Calculated properties

Q: What does LDA give for a sheet of NbWSe4 in C2/m (2 layers)?
A: The electronic DOS in a window of about ±0.2 eV centered on the Fermi energy is 0.523 states/eV per atom.

Task: estimate the PBEsol result for a neutral Te vacancy defect (next to 4 Cd and 2 Sn) in Pb<sub>2</sub>CdSn<sub>3</sub>Te<sub>6</sub> in P4/mmm (24-atom supercell, elemental reference states).
Answer: energy of formation 2.07 eV

Task: estimate the LDA result for the (11-20) YAlN<sub>2</sub> surface in R-3m (4.8 Å thick).
Answer: IP 3.52 eV

Task: estimate the r²SCAN result for neutral antisite Al on the Ti sublattice (site 3 of 3) in Ti<sub>5</sub>Al<sub>2</sub>C<sub>3</sub> MAX phase (40-atom supercell).
Answer: electronic DOS in a window of about ±0.4 eV centered on the Fermi energy 0.307 states/eV per atom

Task: estimate the PBE result for L12 TiCo<sub>3</sub>.
Answer: electronic DOS in a window of about ±0.2 eV centered on the Fermi energy 1.369 states/eV per atom, mean Fermi speed 2.361 10⁵ m/s, spin polarisation near the Fermi level -34.00 % and maximum local spin moment 0.849 Bohr magnetons

Task: estimate the PBEsol result for Zn-site Mg in Ag<sub>3</sub>Zn<sub>2</sub> in R-3m (1/14 substitution).
Answer: electronic DOS in a window of about ±0.4 eV centered on the Fermi energy 0.280 states/eV per atom

Task: estimate the LDA result for ordered W<sub>0.5</sub>Mo<sub>0.5</sub>S<sub>2</sub> in R3m (with +1% equibiaxial strain applied parallel to (0001)).
Answer: calculated largest energy gap near the Fermi level 0.657 eV and calculated E<sub>gap</sub> (HOMO-LUMO) 0.657 eV
Experimentally, W0.5Mo0.5S2 (R3m) has an optical gap of 1.87 eV (nanostructure, 1 layer, 295 K, reflectance contrast).

Task: estimate the PBE result for the (11-20) ZrNbC<sub>2</sub> surface in R-3m (8.0 Å thick).
Answer: E<sub>vac</sub> − E<sub>F</sub> 3.55 eV

Q: What does SevenNet-l3i5 (machine-learned potential) give for Sn<sub>2</sub>TiSiO<sub>8</sub> in Immm?
A: The compression modulus is 198 GPa.

Q: What does PBEsol give for ScTaInC in P6<sub>3</sub>mc (with +0.8% equibiaxial strain applied parallel to (0001))?
A: The electronic DOS in a window of about ±0.4 eV centered on the Fermi energy is 0.317 states/eV per atom.

Q: What does HSE06 give for a neutral Se vacancy defect (site 5 of 6) in Hf<sub>3</sub>ZrSe<sub>6</sub>Te<sub>2</sub> in Pm (24-atom supercell) (remark: doubtful: the moment doesn't fit the electron count, so bands are partly filled on this k-mesh)?
A: The calculated E<sub>gap</sub> (HOMO-LUMO) is 0.000 eV, the total magnetic moment per cell is 0.992 Bohr magnetons and the maximum local spin moment is 0.176 Bohr magnetons.

Task: estimate the PBE result for a neutral Te vacancy defect in K<sub>4</sub>SnTe<sub>4</sub> in P-43m (36-atom supercell, elemental reference states) (remark: doubtful: it includes the strain energy of another functional's geometry).
Answer: energy of formation 0.70 eV